crystal; space group; system; functional; average volume per atom [Å³ per atom]; observed
Al2In2N3As; #156; -; rev-vdW-DF2; 16; -
BaCd2S3; #65; -; SevenNet-l3i5 (machine-learned potential); 29; -
SnZr2CGe2; #119; -3% biaxial strain in the (001) plane; PBE; 24; -
SnSSe; Pc; -; PBEsol; 29; -
In2HfZrSi2; #164; -; PBE; 19; -
CdRuPBi; #160; -; PBE; 22; -
WSnTe4; #187; -; rev-vdW-DF2; 28; -
ZnSnO3; #155; at 10 GPa; rigid-ion Morse (force field); 11; -
Co3Pd3In2Bi2; Pmm2; -1% biaxial strain in the (010) plane; PET-OMat-S (machine-learned potential); 18; -
AgTaO3; #167; -; SevenNet-0 (machine-learned potential); 13; AgTaO3 (R3c): volume 12.10 Å³/atom (diffraction)
α-Zr; P63/mmc; -; r2SCAN; 23; volume 23.28 Å³/atom (diffraction)
tetragonal HfO2; -; -; r2SCAN; 11; HfO2 (P21/c): volume 11.53 Å³/atom (diffraction)
2H-SnS2; P-3m1; -3% uniaxial strain along [11-20]; SevenNet-l3i5+D3(BJ) (machine-learned potential); 22; -
Si8C5Ge3; #6; at 10 GPa; SevenNet-l3i5 (machine-learned potential); 13; -
wurtzite GeC; P63mc; at 1.5 GPa; WC; 12; -
α-quartz SiO2; -; -; Tersoff (force field); 14; volume 12.58 Å³/atom (diffraction)